DFT results

revPBE predicts that B2 AlRu [Pm-3m] has a density of states within about 0.2 eV of the Fermi energy of 0.823 states/eV per atom and an average Fermi velocity of 5.382 10⁵ m/s.
GFN1-xTB (tight binding) gives Mo3ReS8 [Pmm2] (-1.5% biaxial strain in the (010) plane) (remark: doubtful: it relaxed to a cell whose proportions differ from the given one's by over 8%) a volume of 17.3 A^3/atom.
GGA-PBE predicts that monoclinic NaBiTi₂O₆ [C2/m, #12] (remark: doubtful) has a mh* (harmonic average over directions) of 1.294 m_e.
PET-OMat-S (machine-learned potential) predicts that trigonal TiMoAl [P3m1, #156] has an enthalpy of formation of 0.01 eV/atom.
GGA-PBEsol predicts that Au2P3 [C2/m] (+1.6% uniaxial strain along [010]) has a calculated electronic band gap of 0.00 eV.
LDA predicts that BiS2 [C2/m] has a calculated lowest direct band-gap energy E_dir of 1.155 eV.
GGA-PBEsol predicts that CoTi [Pm-3m] (remark: doubtful) has a shear sound speed (polycrystalline) of 2.741 km s⁻¹ and a Debye temperature derived from elastic moduli of 394.4 K. When it is measured, the Debye temperature is 400 K (from elastic constants, quoted from Siethoff).
MACE-MPA-0 (machine-learned potential) gives tetragonal CaCo₂PAs [I4mm, #107] (remark: doubtful: it relaxed to a cell whose proportions differ from the given one's by over 8%) a shear modulus (VRH average) of 27.86 GPa, a Young's modulus (Voigt–Reuss–Hill average) of 72.38 GPa, an elastic constant C11 of 167.6 GPa, an elastic constant C12 of 66.40 GPa, an elastic constant C13 of 57.22 GPa and an elastic constant C33 of 42.62 GPa.